First-principles data

r2SCAN meta-GGA predicts that AuCu3-type YSn₃ has a net magnetic moment of 0.00 μB per atom. r2SCAN meta-GGA gives ordered Na₀.₅Li₀.₅W₂O₆(010) in Amm2 a surface energy of 1.24 J/m². r2SCAN+rVV10 gives the calcium gadolinium telluride CaGd₂Te₄ in P2/m a shear modulus of 24 GPa and a Young's modulus of 58 GPa. r2SCAN meta-GGA predicts that the scandium indium hafnium fluoride Sc₈In₇HfF₄₈ in R-3 has a volume of 15.5 Å³ per atom. r2SCAN meta-GGA gives the Mo-Ni-Ir compound MoNi₂Ir in Pnma a net magnetic moment of 0.00 μB per atom. r2SCAN meta-GGA predicts that the Lu-Ir-In compound Lu₂IrIn in Fm-3m has a volume of 21.2 Å³ per atom. HSE06 hybrid DFT predicts that the manganese tantalum oxide MnTaO₄ in P-1 has a formation energy of -2.51 eV per atom. DD-r2SCANH with spin-orbit coupling gives Ca4Bi2O in I4/mmm a calculated band gap of 1.15 eV. r2SCAN+rVV10 predicts that the (11-20) surface of Nb2PtAl3 in P63/mmc has a surface energy of 2.50 J/m². r2SCAN meta-GGA predicts that a dilute Nb solute in Ta5Au in Cmmm has a heat of solution of Nb of -0.56 eV, a heat of solution of Nb at saturation of -0.49 eV and a change of volume by one atom of Nb of 1.1 Å³. r2SCAN+rVV10 gives Zn3Al2Te6 in C2 a volume of 29.5 Å³ per atom. Experiment gives PdCu3 (Pm-3m) a volume of 12.56 Å³/atom (diffraction). r2SCAN meta-GGA gives Cu3Au-type PdCu₃ a volume of 12.4 Å³ per atom. r2SCAN meta-GGA gives the (112) surface of strontium palladium silicide SrPd₂Si₂ in I4/mmm a surface energy of 0.99 J/m². HSE06 hybrid DFT predicts that silver bismuth tungstate in C2/m has a formation energy of -1.71 eV per atom. In the lab, CaO (Fm-3m) shows a density of 3.3 g/cm³ (298 K) and a cohesive energy of 5.46 eV per atom (atomization enthalpy at 298 K, from measured heats, thermochemical cycle). r2SCAN meta-GGA gives lime (CaO) a density of 3.39 g/cm³, an energy above competing phases of -968 meV/atom and a cohesive energy of 5.68 eV/atom. r2SCAN meta-GGA gives the (210) surface of hafnium nickel germanide HfNiGe in Pnma (spin-restricted) a work function of 4.38 eV. r2SCAN+U predicts that the manganese zirconium oxide MnZrO₃ in R3c has a density of 5.28 g/cm³ and an energy above competing phases of 28 meV/atom. HSE06 hybrid DFT predicts that Mg4MnTe4Se in I-4 has a calculated band gap of 3.20 eV. Experiment gives MoP2 (Cmc21) a bulk modulus of 238 GPa (equation-of-state fit to compression data). r2SCAN meta-GGA gives molybdenum diphosphide in Cmc2₁ a bulk modulus of 182 GPa. r2SCAN meta-GGA predicts that LiMg5In4 in P-1 has a density of 4.42 g/cm³, an energy above competing phases of 23 meV/atom, a cohesive energy of 2.13 eV/atom and a states at Fermi level of 0.36 per eV per atom. r2SCAN+U gives the manganese tin fluoride MnSnF₄ in P-1 a density of 4.73 g/cm³ and an energy above competing phases of 18 meV/atom. r2SCAN meta-GGA predicts that the (010) surface of Hf-V-Ir compound HfVIr in Imma has a work function of 4.35 eV. the study of a defect (r2SCAN, against HSE06's band edges) gives Pd replacing Ag in chalcopyrite silver indium disulfide in I-42d a defect's formation energy in mid-gap, under the growth that favours it of 1.12 eV. r2SCAN meta-GGA predicts that the Gd-Pd-In compound Gd₂Pd₂In in P4/mbm has a bulk modulus of 89 GPa. HSE06 hybrid DFT predicts that Sc₁₅Ta₁₆SbO₆₄ in C2 has a calculated band gap of 3.74 eV. HSE06 hybrid DFT gives LiZn2GaS4 in I-42m a calculated band gap of 3.80 eV. HSEsol gives orthorhombic lanthanum yttriate in Pnma a calculated band gap of 6.29 eV. r2SCAN meta-GGA gives H in an interstitial position in protactinium cobalt arsenide PaCoAs in P3m1 a binding energy of one added H atom of 0.86 eV, a volume that one added H atom takes up of 2.3 Å³ and a change of the cell's net moment with one H atom added of 1.33 μB. HSE06 hybrid DFT gives thortveitite-type scandium pyrosilicate a calculated least direct gap of 6.62 eV. r2SCAN meta-GGA predicts that Hf₃BSe₃ in P2₁/m has a shear modulus of 60 GPa and a Young's modulus of 144 GPa. r2SCAN meta-GGA predicts that the (100) surface of La3Tl in Pm-3m has a surface energy of 0.77 J/m². r2SCAN+rVV10 gives the yttrium iridium oxide Y₅Ir₂O₁₂ in C2/m a shear modulus of 71 GPa and a Young's modulus of 186 GPa.